Calculated properties

formula	space group	case	theory	remark	result	expt.
Al2AsP	P3m1	-	HSE06 hybrid DFT	-	theoretical widest band gap in the vicinity of the Fermi level 2.319 eV; theoretical HOMO-LUMO energy gap ΔE_HL 2.319 eV	-
BPS4	I222	neutral P-on-S antisite, under +2.4% of biaxial strain in the (001) plane, 36-atom cell	r²SCAN+D3(BJ)	doubtful	theoretical widest band gap in the vicinity of the Fermi level 1.052 eV	undoped BPS4 (alloy, Ibam): band gap 3.3 eV (UV-vis-NIR spectroscopy)
monoclinic magnesium zinc oxide Mg₃ZnO₄	C2/m, #12	V_Mg (q = 0) center (site 2 of 2), simulation box of 32 atoms	GGA-PBEsol	-	theoretical widest band gap in the vicinity of the Fermi level 3.358 eV; theoretical HOMO-LUMO energy gap ΔE_HL 0.000 eV	-
trigonal C₂SiTi	P3m1, #156	N_C center (site 6 of 6), on 1 of 18 sublattice sites	GGA-PBE	-	theoretical widest band gap in the vicinity of the Fermi level 0.990 eV; theoretical HOMO-LUMO energy gap ΔE_HL 0.000 eV	-
zinc-blende gallium phosphide	F4̄3m, #216	V_Ga (q = 0) center, simulation box of 32 atoms	GGA-PBEsol	doubtful: the moment doesn't fit the electron count, so bands are partly filled on this k-mesh	theoretical widest band gap in the vicinity of the Fermi level 1.193 eV; theoretical HOMO-LUMO energy gap ΔE_HL 0.000 eV	undoped GaP (cubic, F-43m): band gap 2.26 eV (300 K)
cubic Na₂MoO₄ (sodium molybdate)	Fd3̄m, #227	W_Mo center, on 1 of 4 sublattice sites	HSE03	-	theoretical widest band gap in the vicinity of the Fermi level 5.679 eV; theoretical HOMO-LUMO energy gap ΔE_HL 5.679 eV	undoped Na2MoO4 (Fd-3m): optical gap 4.57 eV (absorption edge from [F(R)hv]^2 plot, UV-Vis diffuse reflectance)
tetragonal Al₂NbO₁₂Pb₄Ta	I4/mmm, #139	V_O (q = 0) center (next to 1 Al and 1 Nb), simulation box of 40 atoms	r2SCAN meta-GGA	-	theoretical widest band gap in the vicinity of the Fermi level 1.649 eV; theoretical HOMO-LUMO energy gap ΔE_HL 0.000 eV	-
triclinic BiS₃Sb	P1̄, #2	V_Sb (q = 0) center, simulation box of 30 atoms	PBE+D3(BJ)	-	theoretical widest band gap in the vicinity of the Fermi level 0.791 eV; theoretical HOMO-LUMO energy gap ΔE_HL 0.000 eV	-
hexagonal indium gallium phosphide InGa₂P₃	P6₃mc, #186	V_In (q = 0) center, simulation box of 36 atoms	r2SCAN meta-GGA	-	theoretical widest band gap in the vicinity of the Fermi level 0.568 eV; theoretical HOMO-LUMO energy gap ΔE_HL 0.000 eV	-
MgIn2Se4	R-3m	Ga substituting for Mg, 1 in 4	rev-vdW-DF2	-	theoretical widest band gap in the vicinity of the Fermi level 0.261 eV; theoretical HOMO-LUMO energy gap ΔE_HL 0.000 eV	-
Al3SbAs2	Imm2	Se substituting for Sb, 1 in 5	revPBE+D3(BJ)	-	theoretical widest band gap in the vicinity of the Fermi level 1.318 eV; theoretical HOMO-LUMO energy gap ΔE_HL 0.000 eV	-
trigonal MoSe₅Te₃W₃	P3m1, #156	Se_Te (q = 0) center (site 2 of 3), simulation box of 36 atoms	r²SCAN+rVV10	-	theoretical widest band gap in the vicinity of the Fermi level 0.274 eV; theoretical HOMO-LUMO energy gap ΔE_HL 0.274 eV	-
diamond-cubic Ge	Fd-3m	-	HSEsol	-	theoretical widest band gap in the vicinity of the Fermi level 0.254 eV; theoretical HOMO-LUMO energy gap ΔE_HL 0.254 eV	-
tetragonal AlPO₄ (aluminium phosphate)	I4̄, #82	B_Al center, on 1 of 5 sublattice sites	GGA-PBEsol	-	theoretical widest band gap in the vicinity of the Fermi level 5.936 eV; theoretical HOMO-LUMO energy gap ΔE_HL 5.936 eV	undoped AlPO4 (phase not stated): optical gap 8.1 eV
triclinic GeSi	P1, #1	-	GGA-PBEsol	-	theoretical widest band gap in the vicinity of the Fermi level 0.463 eV; theoretical HOMO-LUMO energy gap ΔE_HL 0.463 eV	Si0.5Ge0.5 (alloy, amorphous): optical gap 1.45 eV (film, hydrogenated a-Si,Ge:H, about 50 at.% Ge, glow discharge, Tauc plot)
monoclinic hafnium tungsten oxide HfWO₅	C2, #5	-	HSE06 hybrid DFT	-	theoretical widest band gap in the vicinity of the Fermi level 3.731 eV; theoretical HOMO-LUMO energy gap ΔE_HL 3.731 eV	-
orthorhombic Al₄As₃P	Pmm2, #25	-	r2SCAN meta-GGA	-	theoretical widest band gap in the vicinity of the Fermi level 1.652 eV; theoretical HOMO-LUMO energy gap ΔE_HL 1.652 eV	-
orthorhombic Ge₃O₈Si	Immm, #71	Si_Ge (q = 0) center (site 2 of 2), simulation box of 36 atoms	HSE06@PBE	-	theoretical widest band gap in the vicinity of the Fermi level 3.770 eV; theoretical HOMO-LUMO energy gap ΔE_HL 3.770 eV	-
monoclinic TiSiO₄ (titanium orthosilicate)	C2, #5	-	PBEsol0	-	theoretical widest band gap in the vicinity of the Fermi level 5.958 eV; theoretical HOMO-LUMO energy gap ΔE_HL 5.958 eV	-
monoclinic LaYO₃ (lanthanum yttrium oxide)	P2₁/m, #11	V_O (q = 0) center (next to 3 La and 1 Y), simulation box of 30 atoms	RPBE	-	theoretical widest band gap in the vicinity of the Fermi level 3.102 eV; theoretical HOMO-LUMO energy gap ΔE_HL 0.740 eV	-
rhombohedral calcium palladium bromide CaPdBr₆	R3̄, #148	Ag_Pd center, on 1 of 4 sublattice sites	HSE06 hybrid DFT	-	theoretical widest band gap in the vicinity of the Fermi level 0.545 eV; theoretical HOMO-LUMO energy gap ΔE_HL 0.260 eV; net μ_spin per cell 1 μ_B; maximum atom-resolved spin moment 0.175 μ_B	-
LuAlO3	R32	P substituting for O (next to 2 Al and 2 Lu), 4.17% P	LAK	-	theoretical widest band gap in the vicinity of the Fermi level 2.013 eV; theoretical HOMO-LUMO energy gap ΔE_HL 1.154 eV	-
orthorhombic GeO₄Sn	Pmn2₁, #31	V_O (q = 0) center (next to 3 Sn), simulation box of 24 atoms	mBJ	-	theoretical widest band gap in the vicinity of the Fermi level 1.680 eV; theoretical HOMO-LUMO energy gap ΔE_HL 1.680 eV	-
orthorhombic tungsten molybdenum sulfide W₃MoS₈	Pmm2, #25	S_W (q = 0) center (site 2 of 3), simulation box of 24 atoms	GFN1-xTB (tight binding)	-	theoretical widest band gap in the vicinity of the Fermi level 0.522 eV; theoretical HOMO-LUMO energy gap ΔE_HL 0.153 eV	Mo0.25W0.75S2 (alloy, P63/mmc): optical gap 1.9 eV (1 layer, reflectance contrast at room temperature)
Cd6SSe5	Cm	Te substituting for Se (site 4 of 5), 1 in 15	HSE06 hybrid DFT	-	theoretical widest band gap in the vicinity of the Fermi level 1.561 eV; theoretical HOMO-LUMO energy gap ΔE_HL 1.561 eV	-
tetragonal Ge₅N₈Si	I4̄, #82	-	HSE06@PBE	-	theoretical widest band gap in the vicinity of the Fermi level 3.978 eV; theoretical HOMO-LUMO energy gap ΔE_HL 3.978 eV	-
rhombohedral gallium aluminum arsenide Ga₃AlAs₄	R3m, #160	Gaᵢ (q = 0) center, simulation box of 32 atoms	GGA-PBEsol	-	theoretical widest band gap in the vicinity of the Fermi level 0.328 eV; theoretical HOMO-LUMO energy gap ΔE_HL 0.000 eV	Ga0.75Al0.25As (alloy, F-43m): band gap 1.81 eV (film, 300 K, direct, reflectivity)
rhombohedral ZnSnN₂ (zinc tin nitride)	R3m, #160	-	DFT-LDA	-	theoretical widest band gap in the vicinity of the Fermi level 0.237 eV; theoretical HOMO-LUMO energy gap ΔE_HL 0.000 eV	-
1T-SSeSn	-	(0001) biaxial strain, ε_∥ = +0.8%	PBE+D3(BJ)	-	theoretical widest band gap in the vicinity of the Fermi level 0.693 eV; theoretical HOMO-LUMO energy gap ΔE_HL 0.693 eV	SSeSn (alloy, P-3m1): band gap 1.59 eV (nanostructure, diffuse reflectance)
Sc2AlN3	P-3m1	neutral Sc-on-Al antisite, 24-atom cell	r2SCAN meta-GGA	-	theoretical widest band gap in the vicinity of the Fermi level 0.532 eV; theoretical HOMO-LUMO energy gap ΔE_HL 0.532 eV	-
Al₂SSe	-	V_Al (q = 0) center (next to 1 Al and 3 Se) in a sheet, simulation box of 36 atoms	revPBE+D3(BJ)	-	theoretical widest band gap in the vicinity of the Fermi level 1.696 eV; theoretical HOMO-LUMO energy gap ΔE_HL 0.000 eV	-
cubic tin silicide SnSi₇	P4̄3m, #215	-	HSE06@PBE	-	theoretical widest band gap in the vicinity of the Fermi level 0.719 eV; theoretical HOMO-LUMO energy gap ΔE_HL 0.719 eV	-